In the lab, YS (Fm-3m) shows a shear modulus of 48.88 GPa (NaCl type, polycrystal), a Young's modulus of 125.5 GPa (single crystal, isotropic average of ultrasonic single-crystal elastic constants), a C11 of 250 GPa, a C12 of 20 GPa, a C44 of 30 GPa and a Poisson's ratio of 0.284 (NaCl type, polycrystal).
Task: estimate the PET-OMAD-S (machine-learned potential) result for rock salt yttrium monosulfide.
Answer: Hill shear modulus 40.73 GPa, isotropic Young's modulus in the Voigt–Reuss–Hill (VRH) scheme 107.1 GPa, C11 244.8 GPa, C12 21.95 GPa, C44 17.50 GPa and Poisson's ratio from the Hill-averaged bulk and shear moduli 0.315

Task: estimate the MACE-MPA-0 (machine-learned potential) result for Ge4HfSnO8 [P2/m] (remark: doubtful: it relaxed to a cell whose proportions differ from the given one's by over 8%).
Answer: Hill shear modulus 21.26 GPa, isotropic Young's modulus in the Voigt–Reuss–Hill (VRH) scheme 56.79 GPa, Poisson's ratio from the Hill-averaged bulk and shear moduli 0.335, polycrystalline P-wave velocity 3.970 km s⁻¹, transverse wave speed cT in a polycrystalline solid 1.977 km s⁻¹ and elastic Debye temperature θD 264.3 K

When CuBr (F-43m) is measured, the C11 is 43.5 GPa, the C12 is 34.9 GPa and the C44 is 14.7 GPa.
Q: What does PET-OMat-S (machine-learned potential) give for gamma-CuBr [F-43m]?
A: The Hill shear modulus is 12.45 GPa, the isotropic Young's modulus in the Voigt–Reuss–Hill (VRH) scheme is 34.18 GPa, the C11 is 53.86 GPa, the C12 is 40.46 GPa, the C44 is 18.82 GPa and the Poisson's ratio from the Hill-averaged bulk and shear moduli is 0.373.

Q: What does PET-OMat-S (machine-learned potential) give for rhombohedral Hf3Sn3N8 [R3]?
A: The Hill shear modulus is 36.57 GPa, the isotropic Young's modulus in the Voigt–Reuss–Hill (VRH) scheme is 100.0 GPa, the C11 is 189.7 GPa, the C12 is 97.82 GPa, the C13 is 90.60 GPa and the C33 is 197.2 GPa.

Q: What does PET-OMat-S (machine-learned potential) give for monoclinic HfV3C4 [C2/m]?
A: The Hill shear modulus is 163.3 GPa, the isotropic Young's modulus in the Voigt–Reuss–Hill (VRH) scheme is 404.4 GPa, the Poisson's ratio from the Hill-averaged bulk and shear moduli is 0.238, the polycrystalline P-wave velocity is 7.731 km s⁻¹, the transverse wave speed cT in a polycrystalline solid is 4.532 km s⁻¹ and the elastic Debye temperature θD is 696.6 K.

Task: estimate the PET-OMAD-S (machine-learned potential) result for rhombohedral ordered Ga0.4Al0.6As [R3m].
Answer: Hill shear modulus 36.68 GPa, isotropic Young's modulus in the Voigt–Reuss–Hill (VRH) scheme 92.79 GPa, C11 122.4 GPa, C12 41.67 GPa, C13 33.34 GPa and C33 130.3 GPa

Task: estimate the PET-OMAD-S (machine-learned potential) result for rhombohedral PbHgTe2 [R-3m].
Answer: Hill shear modulus 11.60 GPa, isotropic Young's modulus in the Voigt–Reuss–Hill (VRH) scheme 32.07 GPa, C11 60.94 GPa, C12 39.15 GPa, C13 36.35 GPa and C33 62.56 GPa

Q: What does PET-OMat-S (machine-learned potential) give for rhombohedral Pb3Ge3WO12 [R3]?
A: The Hill shear modulus is 9.46 GPa, the isotropic Young's modulus in the Voigt–Reuss–Hill (VRH) scheme is 25.38 GPa, the C11 is 37.00 GPa, the C12 is 22.44 GPa, the C13 is 16.25 GPa and the C33 is 57.76 GPa.